Relaxed structures from a DFT study of Rh on Ga's site in GaN (P63mc)

They can include metastable forms and reference structures, such as a clean host or a free molecule. Learned potentials proposed many of the starting structures, and made any amorphous part.

A periodic cell (Ga35N36Rh, charge -2, atomic moments summing to 1.8 μB), relaxed in r2SCAN with forces of up to 0.14 eV/Å left:
72
Lattice="9.5516 0 0 4.7758 8.2719 0 0 0 10.3689" pbc="T T T"
Ga 6.413 1.846 0.007
Ga 3.204 1.853 0.005
Ga 7.975 4.57 0.01
Ga 6.363 7.327 0.01
N 3.191 1.847 1.971
N 6.343 1.85 1.967
N 4.761 4.604 1.956
N 7.937 4.61 1.97
N 11.131 4.606 1.963
N 6.363 7.342 1.974
N 9.543 7.358 1.954
N 12.722 7.361 1.961
N 9.484 1.879 2.109
Ga 1.536 0.952 2.519
Ga 4.768 0.922 2.589
Ga 7.94 0.935 2.596
Ga 3.165 3.684 2.585
Ga 6.358 3.682 2.594
Ga 9.529 3.688 2.597
Ga 4.759 6.445 2.586
Ga 7.954 6.44 2.59
Ga 11.136 6.44 2.584
N 1.596 0.925 4.53
N 4.78 0.921 4.543
N 3.179 3.697 4.538
N 4.762 6.438 4.538
N 7.966 6.44 4.542
N 11.138 6.445 4.548
N 7.938 0.918 4.564
N 6.36 3.687 4.551
N 9.546 3.708 4.566
Ga 6.365 7.359 5.148
Ga 3.184 1.849 5.15
Ga 6.362 1.846 5.198
Ga 9.546 1.849 5.152
Ga 4.771 4.605 5.189
Ga 7.955 4.608 5.2
Ga 11.136 4.608 5.196
Ga 9.548 7.362 5.198
Ga 12.727 7.364 5.196
N 6.358 1.847 7.14
N 9.543 1.844 7.1
N 3.203 1.861 7.087
N 4.769 4.598 7.135
N 7.944 4.6 7.139
N 11.138 4.603 7.141
N 6.358 7.321 7.083
N 12.726 7.355 7.142
N 9.542 7.358 7.151
Ga 1.604 0.909 7.694
Ga 4.765 0.931 7.806
Ga 7.964 0.934 7.817
Ga 3.174 3.676 7.776
Ga 6.362 3.68 7.794
Ga 9.54 3.668 7.821
Ga 4.771 6.44 7.775
Ga 7.943 6.438 7.81
Ga 11.138 6.436 7.81
N 2.006 0.666 9.504
N 7.922 0.917 9.725
N 3.194 3.693 9.723
N 6.357 3.688 9.742
N 9.533 3.751 9.722
N 4.769 6.421 9.721
N 7.974 6.394 9.749
N 11.156 6.436 9.75
N 4.827 0.938 9.75
Rh 9.972 1.629 10.324
Ga 4.771 4.602 10.366
Ga 11.116 4.568 10.367
Ga 9.549 7.359 10.357
Ga 12.754 7.4 10.366
